* cubic LiClO4 (lithium perchlorate) in F-43m: DFT-r2SCAN bulk modulus 23 GPa
* orthorhombic As4CuGaSi2 in Pmn21, non-spin-polarized: DFT-r2SCAN volume 21.0 Å³ per atom
* rhombohedral F6Hg2Pt in R-3: DFT-HSE06 calculated least direct gap 4.29 eV, density 6.92 g/cm³, energy above competing phases 19 meV/atom
* triclinic Mg3S7Si2 in P1: HSEsol formation energy -1.13 eV per atom
* CuTaO3 in R-3c: DFT-HSE06 calculated least direct gap 2.16 eV [measured: band gap = 2.23 eV (powder, diffuse reflectance)]
* monoclinic S4SnTl2Zr in C2/c: r2SCAN+rVV10 density 6.25 g/cm³, energy above competing phases 5 meV/atom, cohesive energy 4.32 eV/atom
* LiMn2F6 in C2: r2SCAN+U formation energy -2.94 eV per atom
* cubic Ga7Ni9 in Pm-3m: DFT-r2SCAN net magnetic moment 0.00 μB per atom
* triclinic B3H2NO4 in P1: DFT-HSE06 calculated band gap 8.92 eV
* rhombohedral Cr3LiO8Te in R3m: r2SCAN+U (remark: the magnetic order is undecided) largest atomic moment 2.38 μB, magnetisation 0.24 T, lead of parallel spins over the best other order -16 meV per magnetic atom
* cubic Au3Ba in Pm-3m: DFT-PBE density 11.96 g/cm³, energy above competing phases 328 meV/atom, cohesive energy 3.04 eV/atom, states at Fermi level 0.47 per eV per atom
* cubic In2LiNi in Fm-3m: DFT-r2SCAN formation energy -0.27 eV per atom
* Ni7O8 in Fm-3m: r2SCAN+U largest atomic moment 1.66 μB, magnetisation 0.00 T, lead of parallel spins over the best other order -107 meV per magnetic atom
* rhombohedral Al3Fe3Lu2Y in R-3m: DFT-r2SCAN largest atomic moment 2.54 μB
* trigonal CoO6SrTe in P312: DFT-r2SCAN (remark: the magnetic order is undecided) largest atomic moment 0.77 μB, magnetisation 0.10 T, lead of parallel spins over the best other order 0.0 meV per magnetic atom
* L21 AlCo2Cr: r2SCAN+rVV10 calculated band gap 0.00 eV [measured: band gap = 0 eV (L2_1, metallic, no gap)]
* cubic InIrLi2 in F-43m: DFT-PBE net magnetic moment 0.00 μB per atom
* Cs2Na3TlO4 in Ibam: DFT-r2SCAN formation energy -1.26 eV per atom
* As2O3 in Fdd2: DFT-HSE06 calculated band gap 4.63 eV [measured: As2O3 (monoclinic, P21/c): band gap = 4.0 eV]
* Hg2IBr3 in P21: r2SCAN+rVV10 formation energy -0.49 eV per atom
* tetragonal F6Ni2Zn in P42/mnm: DFT-HSE06 calculated band gap 5.99 eV
* Ag2MnS2 in Cc: r2SCANh calculated band gap 2.52 eV
* tetragonal CoF6MnNi in P42nm: r2SCAN+U volume 12.0 Å³ per atom
* rhombohedral Cu2O3 (copper(III) oxide) in R-3c: r2SCAN+rVV10 largest atomic moment 0.83 μB, magnetisation 0.00 T, lead of parallel spins over the best other order -137 meV per magnetic atom
* VI2 in R-3m: r2SCAN+rVV10 lead of parallel spins with both orders on one structure -17.8 meV per magnetic atom, change of the lead of parallel spins for each 1% more volume 1.56 meV per magnetic atom, excess volume of parallel spins over the opposed order 1.35 %, size of the moments with parallel spins over that in the opposed order 1.02, share of the antiparallel order's lead that 1% more volume takes away 8.8 %, lead of the antiparallel order, with both orders on one structure 18 meV per magnetic atom
* hexagonal Be3Ni2Zr in P6/mmm: DFT-r2SCAN calculated band gap 0.00 eV
* rhombohedral GeLi3 in R-3m: DFT-PBE net magnetic moment 0.00 μB per atom
* tetragonal AgCsMg2Te3 in P42/mmc: r2SCAN+rVV10 volume 35.6 Å³ per atom
* V2FeB2 in P4/mbm: DFT-r2SCAN net magnetic moment 0.00 μB per atom
* KN3 in P4/mmm: DFT-r2SCAN density 1.96 g/cm³, energy above competing phases 25 meV/atom, cohesive energy 3.97 eV/atom [measured: KN3 (body-centred tetragonal, I4/mcm): density = 2.04 g/cm³]
* tetragonal Ge2Mg2Sr in I4/mmm: DFT-r2SCAN bulk modulus 51 GPa
* monoclinic Ba2BiIO3 in P2/m: DFT-HSE06 calculated band gap 3.81 eV